With rVV10, we obtain for trigonal Zr₂SnPtSe₈ (space group P3m1) a DOS within ~0.4 eV of E_F of 0.184 states/eV per atom.

Calculations on YLuRu4Ge2Si2 (space group Amm2) with HSE06 yield a DOS within ~0.4 eV of E_F of 0.339 states/eV per atom and a maximum phonon frequency at Γ (simulation cell) of 406.4 1/cm.

With LDA, we obtain for monoclinic Pd₃PtTe₄ (space group C2/m) a DOS within ~0.4 eV of E_F of 0.518 states/eV per atom.

With r²SCAN+rVV10, we obtain for orthorhombic Zr₂TiCo₆Sn₃ (space group Immm) a DOS within ~0.4 eV of E_F of 0.271 states/eV per atom, a spin polarization around the Fermi energy of 50.43 % and a max. atomic spin moment m_s of 1.254 μ_B.

With r²SCAN+D3(BJ)-ATM, we obtain for tetragonal LaScMo₁₀ (space group I4/mmm) a DOS within ~0.4 eV of E_F of 0.702 states/eV per atom.

With WC, we obtain for trigonal Nb₅MoCN₅ (space group P3m1) a DOS within ~0.4 eV of E_F of 0.265 states/eV per atom.

Calculations on orthorhombic VSe₂ (space group Pnma) (on the lattice of HfSe2) with PBEsol yield a DOS within ~0.4 eV of E_F of 0.806 states/eV per atom, a spin polarization around the Fermi energy of 54.20 % and a max. atomic spin moment m_s of 1.402 μ_B.

Calculations on Mg2HgO3 (space group Pmmm) with PBEsol yield a DOS within ~0.4 eV of E_F of 0.091 states/eV per atom.

Calculations on monoclinic NiPt₂B₃ (space group C2/m) with r2SCAN yield a DOS within ~0.4 eV of E_F of 0.248 states/eV per atom, a maximum phonon frequency at Γ (simulation cell) of 754.2 1/cm and an excess enthalpy over a mechanical mixture of R-3m PtB and R-3m NiB of -7.276 meV per atom.

With AM05, we obtain for monoclinic Rh₈CoNi (space group P2/m) a DOS within ~0.4 eV of E_F of 1.389 states/eV per atom, a spin polarization around the Fermi energy of -8.23 % and a max. atomic spin moment m_s of 1.745 μ_B.

With PBEsol, we obtain for orthorhombic TaNb₅AsSb₅ (space group Imm2) a DOS within ~0.4 eV of E_F of 0.349 states/eV per atom.

With r2SCAN, we obtain for tetragonal ordered Y₃CdAl₀.₅In₁.₅ (space group I4mm) a DOS within ~0.4 eV of E_F of 0.580 states/eV per atom.

Calculations on Pd5In (space group P2/m) with OFR2 yield a DOS within ~0.4 eV of E_F of 0.864 states/eV per atom.

With r2SCAN, we obtain for cubic ordered Hf₀.₅Ti₀.₅Ir₃ (space group Fm-3m) a DOS within ~0.4 eV of E_F of 0.708 states/eV per atom, a maximum phonon frequency at Γ (simulation cell) of 214.4 1/cm and an excess enthalpy over a mechanical mixture of Pm-3m TiIr₃ and Pm-3m HfIr₃ of 17.28 meV per atom.

Calculations on hexagonal TiCu₂ (space group P6/mmm) with r2SCAN yield a DOS within ~0.4 eV of E_F of 0.668 states/eV per atom.

Calculations on MoC (space group P21/m) with r²SCAN-L yield a DOS within ~0.4 eV of E_F of 0.510 states/eV per atom.

With r2SCAN, we obtain for rhombohedral Ti₄VMo₃C₄ (space group R3m) a DOS within ~0.4 eV of E_F of 0.769 states/eV per atom.

With PBEsol, we obtain for tetragonal Hf₄SnPbAs₆ (space group I-42m) a DOS within ~0.4 eV of E_F of 0.394 states/eV per atom.

Calculations on trigonal Ba₃Sc₂ZrS₉ (space group P-3m1) with r2SCAN yield a DOS within ~0.4 eV of E_F of 0.551 states/eV per atom and a maximum phonon frequency at Γ (simulation cell) of 417.6 1/cm.

With HISS, we obtain for tetragonal TaV₃Pt₄ (space group I4/mmm) a DOS within ~0.4 eV of E_F of 0.380 states/eV per atom, a maximum phonon frequency at Γ (simulation cell) of 271.2 1/cm and an excess enthalpy over a mechanical mixture of P4/mmm VPt and P4/mmm TaPt of -53.41 meV per atom.

With PBEsol, we obtain for L10 CoPt a DOS within ~0.4 eV of E_F of 1.174 states/eV per atom, a spin polarization around the Fermi energy of -53.28 % and a max. atomic spin moment m_s of 1.854 μ_B. Experimentally, it has an ordered moment of 1.7 μB (for Co, on a powder).

Calculations on cubic ordered Hf₀.₅Ti₀.₅W₂ (space group F-43m) with HSE06 yield a DOS within ~0.4 eV of E_F of 0.307 states/eV per atom and a maximum phonon frequency at Γ (simulation cell) of 280.4 1/cm.

With PBEsol, we obtain for Sc4P3S (space group Pm-3m) a DOS within ~0.4 eV of E_F of 0.227 states/eV per atom, a G_Hill of 71.83 GPa, an isotropic Young's modulus in the Voigt–Reuss–Hill (VRH) scheme of 176.2 GPa, a maximum phonon frequency at Γ (simulation cell) of 344.0 1/cm, an excess enthalpy over a mechanical mixture of Fm-3m ScS and Fm-3m ScP of -52.05 meV per atom and a Poisson's ratio ν_H in the Hill approximation of 0.227.

With vdW-DF3-opt1, we obtain for orthorhombic ordered Si₀.₅Ge₀.₅ (space group Iba2) a DOS within ~0.4 eV of E_F of 0.181 states/eV per atom.

Calculations on orthorhombic Ir₆Zn₃ZrAl₂ (space group Immm) (-1.5% biaxial strain in the (100) plane) with HSE06 yield a DOS within ~0.4 eV of E_F of 0.173 states/eV per atom, a total energy per atom referenced to zero strain of 9.289 meV per atom and an average in-plane normal stress (+ tensile, − compressive) of -7.349 GPa.

With r²SCAN+rVV10, we obtain for orthorhombic CrNb₂CN₂ (space group Immm) (+3% biaxial strain in the (010) plane) a DOS within ~0.4 eV of E_F of 0.423 states/eV per atom, a max. atomic spin moment m_s of 2.506 μ_B, a total energy per atom referenced to zero strain of 30.46 meV per atom and an average in-plane normal stress (+ tensile, − compressive) of 14.04 GPa.

Calculations on tetragonal ordered HgSn₀.₅Si₀.₅Bi₂ (space group I-4) with LDA yield a DOS within ~0.4 eV of E_F of 0.239 states/eV per atom.

Calculations on B2 AlCo (space group Pm-3m) with AM05 (remark: doubtful) yield a DOS within ~0.4 eV of E_F of 0.489 states/eV per atom.

With PBEsol, we obtain for SrFeMnSi2 (space group I-4m2) a DOS within ~0.4 eV of E_F of 0.703 states/eV per atom, a spin polarization around the Fermi energy of -35.50 %, a maximum phonon frequency at Γ (simulation cell) of 407.3 1/cm and a max. atomic spin moment m_s of 2.037 μ_B.

Calculations on B3AlN3As (space group Pm) with vdW-DF-cx yield a DOS within ~0.4 eV of E_F of 0.151 states/eV per atom.

Calculations on trigonal Pt₉CdIn₂ (space group P-3m1) with r2SCAN yield a DOS within ~0.4 eV of E_F of 0.717 states/eV per atom, a maximum phonon frequency at Γ (simulation cell) of 183.8 1/cm and an excess enthalpy over a mechanical mixture of Pm-3m Pt₃In and Pm-3m Pt₃Cd of 0.620 meV per atom.

With r²SCAN+rVV10, we obtain for monoclinic Na₂ScMnSe₄ (space group P2/m) a DOS within ~0.4 eV of E_F of 0.234 states/eV per atom, a spin polarization around the Fermi energy of 94.10 % and a max. atomic spin moment m_s of 4.040 μ_B.